MgPt in P-6m2, hexagonal | PBEsol | density: 11.52 g/cm³ | mean distance to the nearest neighbour: 2.709 Å | lattice constant a: 2.941 Å | lattice constant c: 4.221 Å | mean distance from the Mg site to its 12 nearest neighbours: 2.825 Å
NiAg2Al in F-43m, cubic | PBEsol | density: 8.651 g/cm³ | mean distance to the nearest neighbour: 2.658 Å | lattice constant a: 6.139 Å | mean distance from the Ag site to its 8 nearest neighbours: 2.658 Å
HfTaCN in P4/mmm, tetragonal | PBEsol | density: 14.26 g/cm³ | mean distance to the nearest neighbour: 2.223 Å | lattice constant a: 3.178 Å | lattice constant c: 4.446 Å | mean distance from the Hf site to its 6 nearest neighbours: 2.239 Å
Al3BN4 in Cm, monoclinic | PBEsol | density: 3.297 g/cm³ | mean distance to the nearest neighbour: 1.731 Å | lattice constant a: 10.86 Å | lattice constant b: 2.990 Å | lattice constant c: 5.178 Å | β of the conventional cell: 117.7 °
Mg2SiO4 (dimagnesium silicate) in Fd-3m, cubic, -0.8% (001) biaxial strain | PBEsol | density: 3.584 g/cm³ | mean distance to the nearest neighbour: 1.777 Å | shortest distance from O to its first shell of neighbours: 1.669 Å | longest distance from O to its first shell of neighbours: 1.669 Å | strain normal to the (001) plane: 0.556 % [observed: unstrained Mg2SiO4 (γ-spinel, Fd-3m): density 3.548 g/cm³]
Ti2ZrC3 in I4/mmm, tetragonal | PBEsol | density: 5.634 g/cm³ | mean distance to the nearest neighbour: 2.137 Å | lattice constant a: 3.148 Å | lattice constant c: 13.26 Å | mean distance from the Zr site to its 6 nearest neighbours: 2.245 Å
rock-salt sodium bromide in Fm-3m, cubic | PBEsol | density: 3.276 g/cm³ | mean distance to the nearest neighbour: 2.965 Å | lattice constant a: 5.931 Å | mean distance from the Br site to its 6 nearest neighbours: 2.965 Å [observed: density 3.2 g/cm³ (cubic, 298 K), a = 6 Å]
TaHfC2 in P-3m1, trigonal | PBEsol | density: 13.06 g/cm³ | mean distance to the nearest neighbour: 2.285 Å | lattice constant a: 3.174 Å | lattice constant c: 5.586 Å | mean distance from the Hf site to its 6 nearest neighbours: 2.343 Å [observed: Ta0.5Hf0.5C (alloy, rock salt, Fm-3m): density 13.6 g/cm³ (X-ray diffraction)]
InP (indium monophosphide), -1% (001) biaxial strain | PBEsol | density: 4.804 g/cm³ | mean distance to the nearest neighbour: 2.539 Å | shortest distance from In to its first shell of neighbours: 2.539 Å | longest distance from In to its first shell of neighbours: 2.539 Å | strain normal to the (001) plane: 1.105 % [observed: unstrained InP (cubic, F-43m): density 4.81 g/cm³ (300 K)]
TaVN in P4/nmm | PBEsol | density: 11.99 g/cm³ | mean distance to the nearest neighbour: 2.106 Å | lattice constant a: 3.042 Å | lattice constant c: 7.360 Å | mean distance from the V site to its first shell of neighbours: 2.074 Å
hexagonal zinc monosulfide | PBEsol | density: 4.220 g/cm³ | mean distance to the nearest neighbour: 2.317 Å | lattice constant a: 3.779 Å | lattice constant c: 6.202 Å | mean distance from the Zn site to its 4 nearest neighbours: 2.318 Å [observed: density 4.09 g/cm³ (wurtzite 2H, X-ray density), a = 3.814, c = 6.258 Å (hexagonal)]
CdSO4 (anhydrous cadmium sulfate) in I-4, tetragonal | PBEsol | density: 3.249 g/cm³ | mean distance to the nearest neighbour: 1.601 Å | lattice constant a: 5.289 Å | mean distance from the Cd site to its 4 nearest neighbours: 2.168 Å [observed: CdSO4 (orthorhombic, Pmn21): density 4.69 g/cm³ (298 K)]
AlWCO in P3m1 | r2SCAN | density: 8.522 g/cm³ | mean distance to the nearest neighbour: 1.909 Å | lattice constant a: 3.001 Å | lattice constant c: 5.966 Å | mean distance from the O site to its 4 nearest neighbours: 1.955 Å
ordered Mg0.75Zn0.25Te in P-43m, cubic | PBEsol | density: 4.219 g/cm³ | mean distance to the nearest neighbour: 2.701 Å | lattice constant a: 6.344 Å | mean distance from Zn to its 4 nearest neighbours: 2.654 Å | mean distance from Mg to its 4 nearest neighbours: 2.779 Å
HfNbC2 in P4/nmm, tetragonal, superlattice with 2/2 periodicity | PBEsol | density: 10.58 g/cm³ | mean distance to the nearest neighbour: 2.232 Å | lattice constant a: 3.204 Å | lattice constant c: 9.035 Å | mean distance from Hf to its 6 nearest neighbours: 2.274 Å | mean distance from Nb to its 6 nearest neighbours: 2.252 Å
WMoBSi in P3m1, trigonal | PBEsol | density: 10.34 g/cm³ | mean distance to the nearest neighbour: 2.322 Å | lattice constant a: 2.955 Å | lattice constant c: 6.769 Å | mean distance from the B site to its 6 nearest neighbours: 2.245 Å
VTiSi4 in F222, orthorhombic | PBEsol | density: 4.466 g/cm³ | mean distance to the nearest neighbour: 2.484 Å | lattice constant a: 4.650 Å | lattice constant b: 8.039 Å | lattice constant c: 8.400 Å | mean distance from the V site to its 10 nearest neighbours: 2.611 Å
Sr3Al2Si2 in Immm, orthorhombic | r2SCAN | density: 3.164 g/cm³ | mean distance to the nearest neighbour: 2.880 Å | lattice constant a: 4.204 Å | lattice constant b: 4.857 Å | lattice constant c: 19.17 Å | mean distance from the Sr site to its first shell of neighbours: 3.414 Å [observed: a = 4.07, b = 4.825, c = 18.991 Å (diffraction, on the paper's own axes)]
Ni3Y2S2 in R-3m, rhombohedral | PBEsol | density: 6.066 g/cm³ | mean distance to the nearest neighbour: 2.347 Å | lattice constant a: 5.300 Å | lattice constant c: 14.11 Å | mean distance from the Y site to its first shell of neighbours: 2.785 Å
AgAl3 in R-3m, rhombohedral | PBEsol | density: 4.815 g/cm³ | mean distance to the nearest neighbour: 2.796 Å | lattice constant a: 2.889 Å | lattice constant c: 27.03 Å | mean distance from the Ag site to its 6 nearest neighbours: 2.789 Å
TiGe3 in I4/mmm, tetragonal | PBEsol (remark: doubtful) | density: 6.682 g/cm³
AlCu3 in Pmmm | PBEsol | density: 7.500 g/cm³ | mean distance to the nearest neighbour: 2.531 Å | lattice constant a: 2.709 Å | lattice constant b: 3.406 Å | lattice constant c: 5.222 Å | mean distance from the Al site to its 12 nearest neighbours: 2.588 Å
rock-salt columbium carbide in Fm-3m, cubic, -1.2% uniaxial strain parallel to [110] | PBEsol | density: 7.957 g/cm³ | mean distance to the nearest neighbour: 2.217 Å | shortest distance from C to its first shell of neighbours: 2.217 Å | longest distance from C to its first shell of neighbours: 2.228 Å | mean transverse strain: 0.299 % [observed: unstrained NbC (cubic, Fm-3m): density 7.82 g/cm³ (298 K)]
NaPF6 (sodium hexafluorophosphate) in Fm-3m, cubic, +1.5% (001) biaxial strain | r2SCAN | density: 2.366 g/cm³ | mean distance to the nearest neighbour: 1.694 Å | shortest distance from F to its first shell of neighbours: 1.616 Å | longest distance from F to its first shell of neighbours: 1.618 Å [observed: unstrained NaPF6 (cubic, Fm-3m): density 2.505 g/cm³]